Computed values

[r2SCAN+rVV10] MnIr7 (Fm-3m): formation energy = -0.1 eV atom⁻¹
[r2SCAN] Bi16AuSc15S48 (R3): formation energy = -1.2 eV atom⁻¹
[r2SCAN] Zn2HfO4 (C2/m): depth of the in-gap state of the self-trapped hole = 1.25 eV, self-trapped hole (STH) binding energy = 0.291 eV
[the study of a defect (r2SCAN, against HSE06's band edges)] Mg8ZnN6 (P63/mcm), Sn-for-N substitution: defect formation energy at mid-gap under the most favorable growth conditions = 5.19 eV
[r2SCAN0] Y8Sc7GaO24 (P-1): net spin moment = 0.0 μB per atom
[r2SCAN] Mg15MoSi16O48 (Cm): theoretical band gap = 1.8 eV
[PBEsol] Hf2SnN MAX phase (P63/mmc): bulk elastic modulus = 163 GPa
[r2SCAN+rVV10] InSe (P-3m1), neutral In vacancy, In-rich: defect formation enthalpy ΔH_f = 2.1 eV
[r2SCAN] HfZr4TiSi4 (P4/m), (121) surface (remark: on (121), O next to Hf and Zr, H to Si and Zr): energy barrier for H2O dissociation from the molecularly adsorbed state (r²SCAN) = 0.17 eV, E_TS for H2O dissociation in r2SCAN = -1.21 eV
[r2SCAN] Na2S2O7 (P-1): volume = 13 Å^3/atom [lab value: volume 12.47 Å³/atom (diffraction)]
[r2SCAN] NaSr2O (Cmme), (001) surface: γ_surf = 0.3 J/m²
[HSE06] Ho2Pt2O7 (Fd-3m) (remark: 4f levels left out): theoretical minimum vertical gap between the valence and conduction bands = 3.67 eV, theoretical band gap with SOC = 3.09 eV
[r2SCAN+rVV10] Y12Sn5S28 (P1), (101) surface: γ_surf = 0.7 J/m²
[r2SCAN+rVV10] Sr2BeO3 (Cmce), (010) surface: γ_surf = 0.9 J/m²
[r2SCAN+rVV10] K2MoF5 (Pnma): maximum local moment m_max = 1.62 μB, saturation magnetization = 0.00 T, lowest energy among non-FM spin configurations, referenced to FM = -39 meV per magnetic atom
[r2SCAN+rVV10] CaPrCrO4 (Cmc21): splitting between the lowest and next conduction bands at the conduction band minimum = 0.31 eV, minimum energy spacing between the highest and second-highest valence bands near the band edge = 0.33 eV, lowest hole effective mass in any crystal direction = 1.99 mₑ, splitting between the spin-up and spin-down valence band maxima = 0.00 eV, energy separation to the next band at the valence band maximum = 0.45 eV